Within HSE06 hybrid DFT, Sr2SiSe2S2 in P21/m is found to have a calculated band gap of 3.5 eV.
Within r2SCAN meta-GGA, AgPbRhF6 in P42nm is found to have a calculated band gap of 1.9 eV.
Ba2BiSbO6 in Pn-3 was studied in r2SCAN meta-GGA, where its calculated band gap equals 2.2 eV.
Within HSE06 hybrid DFT, CoTi2Te4 in C2/m is found to have a calculated band gap of 0.0 eV.
C10H10O6 in C2/c was studied in HSE06 hybrid DFT, where its calculated band gap equals 3.0 eV.
CsNa2Bi in Pmmn was studied in HSE06 hybrid DFT, where its calculated band gap equals 0.5 eV.
BaCaAsF in P4/nmm was studied in r²SCAN+rVV10, where its calculated band gap equals 1.8 eV.
In experiments on La2S3 (phase not stated), the band gap is 2.91 eV. alpha-lanthanum(III) sulfide was studied in HSE06 hybrid DFT, where its calculated band gap equals 1.7 eV.
Within r2SCAN meta-GGA, Ga3Ge in Pm-3m is found to have a calculated band gap of 0.0 eV.
Within HSE06 hybrid DFT, Ba6PtRu2O12Cl2 in P-3m1 is found to have a calculated band gap of 2.6 eV.
Within HSE06 hybrid DFT, Ba2LaF7 in Cm is found to have a calculated band gap of 8.3 eV.
Within r²SCAN+U, BaCrF5 in C2/c is found to have a calculated band gap of 3.2 eV.
NiIn10S10 in Pbam was studied in HSE06 hybrid DFT, where its calculated band gap equals 0.3 eV.
Measurements on ThOTe (P4/nmm) find an optical gap of 1.45 eV (at an unstated temperature, by optical absorption, on a single crystal). Within HSE06 hybrid DFT, ThOTe in P4/nmm is found to have a calculated band gap of 1.4 eV.
AcGaSe2 in P21/m was studied in HSE06 hybrid DFT, where its calculated band gap equals 2.3 eV.
Within r²SCAN+U, ZnMoF5 in C2/c is found to have a calculated band gap of 3.8 eV.